Sr₂ZnNBi (0 1 0) surface in #11, 6.3 Å thick film | PBEsol | calculated E_gap: 0.65 eV
anticotunnite Mg₂Si, Ca(Mg) center (13-fold site), 1-in-32 replacement | vdW-DF2 | average DOS within approximately ±0.4 eV of the Fermi level: 0.210 states/eV per atom
MnVSn₂Se₈ in #2 | HSE06 (remark: not the ground state) | magnetic moment per atom: 0.35 μB/atom
Pd₇CuAu in #8 | PET-OMAD-S (machine-learned potential) | VRH shear modulus G: 45.41 GPa | modulus of elasticity (Hill average): 126.1 GPa | highest Γ-point phonon frequency of the simulation cell: 209.2 cm-1 | mixing enthalpy with respect to C2/m Pd₇Cu₂ and C2/m Pd₇Au₂: 0.759 meV atom⁻¹ | ν_H: 0.389 | longitudinal wave velocity of the polycrystalline aggregate: 4.410 km/s
scheelite-type LuVO₄ in #88, Ge(O) center, 1-in-16 replacement | EV93 (remark: doubtful: differences from other cells or methods may come from unequal k-meshes, smearings or other settings) | largest local magnetic moment (spin contribution): 1.666 Bohr magnetons
TaWSe₄ in #187, Seᵢ⁰ center, 24-atom supercell, elemental reference states | PET-MAD-S 1.6 (machine-learned potential) (remark: doubtful: it includes the strain energy of another functional's geometry) | formation energy: 2.62 eV
GeBiGaTe4 in R3m, sheet, 1 layer | rev-vdW-DF2 (remark: doubtful) | electron work function: 4.93 eV
Ta₄AuC₂P in #187 | OFR2 | average DOS within approximately ±0.4 eV of the Fermi level: 0.367 states/eV per atom
AuPS₂, S(P)⁰ center in a sheet, supercell of 32 atoms | N12-SX | ionisation energy: 5.77 eV
MnCoGe in #189 | r²SCAN (remark: doubtful: it relaxed to a cell whose proportions differ from the given one's by over 8%) | magnetic moment per atom: 1.57 μB/atom [experiment: MnCoGe (orthorhombic TiNiSi-type, Pnma): saturation moment per atom 1.287 μB (literature measurement)]
Zr₂Pd₂Au in #63 | PBEsol (remark: without LO-TO splitting) | highest phonon wavenumber at q = 0 (without LO–TO splitting): 214 cm-1
Zr₃Mo₃N₄ in #155 | r²SCAN | a-axis lattice constant: 5.298 Å | length of lattice vector c: 15.69 Å
MgCdZn₂O₄ (1 0 0) surface in #119, 11.1 Å thick film | r2SCAN+D3(BJ) | ionisation energy: 4.62 eV
Zr3Co in Cmcm | HSE12s | average DOS within approximately ±0.4 eV of the Fermi level: 0.960 states/eV per atom
Cs₂CeBr₆ in #164 | HSE06 | ΔH_f: -2.00 eV atom⁻¹
PbCd₂Se₃ in #15, V(Cd)⁰ center (site 1 of 2), 36-atom supercell, elemental reference states | PBEsol | formation energy: 1.64 eV